First-principles data

FeB2N3 (space group No. 155), ferromagnetic; r2SCAN; total magnetic moment per atom 0.17 Bohr magnetons per atom
quaternary Heusler CoFeMnGe; PBE; total magnetic moment per atom 1.00 Bohr magnetons per atom [measured: saturation moment per atom 1.05 μB (polycrystal, 3 K, vibrating sample magnetometry)]
MoHf3Si4 (space group No. 6); PBEsol; total magnetic moment per atom 0.06 Bohr magnetons per atom
MnOF (space group No. 62); rev-vdW-DF2; total magnetic moment per atom 1.33 Bohr magnetons per atom